First-principles data

In experiments on Ca3PI3 (I4132), the volume is 33.35 Å³/atom (diffraction). Calculations on Ca3PI3 (Pmm2) with DFT (PBEsol) yield a mean atomic volume of 38.5 Å3/atom.
Calculations on CsK2Br3 (Immm) with rev-vdW-DF2 yield a structural energy difference relative to the P-3m1 form of 11.15 meV per atom.
Experimentally, unstrained Ag (Fm-3m) has a volume of 17.06 Å³/atom (diffraction). With DFT (PBEsol), we obtain for cubic metallic silver (Ag) (Fm-3m) ((111) in-plane biaxial strain of -1.5%) a mean atomic volume of 16.4 Å3/atom.
With r2SCAN meta-GGA, we obtain for hexagonal Ba-Au-Cu compound BaAuCu (P-6m2) a phonon-limited basal-plane resistivity at 300 K of 12.70 μΩ cm, a c-axis electron-phonon resistivity at 300 K of 24.64 μΩ cm, an EPC constant λ of 0.209 and a conduction-electron mean free path at 300 K of 15.55 nm.
Calculations on trigonal Hg4SSe3 (P3m1) (lattice fixed to that of Cd4SSe3) with r2SCAN meta-GGA yield a nearest-neighbor distance averaged over all atoms of 2.614 Å and a mean bond length between the Hg site and its 4 nearest neighbours of 2.630 Å.
With DFT (PBEsol), we obtain for monoclinic La4Se3SCl4 (Pm) a calculated direct band gap of 1.201 eV.
Calculations on LuScTi4Co6 (I4/mmm) with PET-OMat-S (machine-learned potential) yield a mean atomic volume of 14.2 Å3/atom.
With CAM-B3LYP, we obtain for tetragonal indium aluminum antimonide (In2Al3Sb5) (I-4m2) (1 GPa) a mean atomic volume of 30.8 Å3/atom.
Calculations on cubic Mg-Ca-Au-Ag compound MgCaAuAg (F-43m) with HISS yield an electronic DOS in a window of about ±0.2 eV centered on the Fermi energy of 0.357 states/eV per atom, a mean Fermi speed of 10.57 10⁵ m/s, a Hill-averaged shear modulus GH of 13.15 GPa, a Young's modulus (Voigt–Reuss–Hill average) of 36.47 GPa, a C11 of 73.91 GPa and a C12 of 43.62 GPa.
In experiments on Cu2InGaSe2S2 (alloy, I-42d), the band gap is 1.56 eV (nanostructure, 295 K, optical absorption). Calculations on orthorhombic Cu2InGaSe2S2 (Fmm2) (ε = -2.25% along [010], all other strain components zero) with B1WC yield a calculated energy gap of 1.10 eV.
With r²SCAN+rVV10, we obtain for CaMnSe2O8 (C2/m) an E_f of -1.54 eV per atom.
With HSE06 hybrid DFT, we obtain for monoclinic Sc3SbGa4O12 (P2) a mean atomic volume of 12.1 Å3/atom.
Calculations on monoclinic In4Al4P3As5 (Cm) with r2SCAN meta-GGA yield an E_f of -0.52 eV per atom.
Calculations on tetragonal Hf-Rh-Pd-Zn compound HfRhPdZn (I-4m2) (lattice fixed to that of HfRhNiZn) with SCAN yield a calculated energy gap of 0.00 eV.
Calculations on tetragonal Re-Pd compound RePd8 (I4/mmm) with r2SCAN meta-GGA yield a mean atomic volume of 14.8 Å3/atom.
Experiment gives unstrained Cs2MgH4 (Pnma) a volume of 23.59 Å³/atom (diffraction). With PBEsol+D3, we obtain for tetragonal cesium magnesium hydride (Cs2MgH4) (I4/mmm) ((100) in-plane biaxial strain of +2.4%) a mean atomic volume of 18.9 Å3/atom.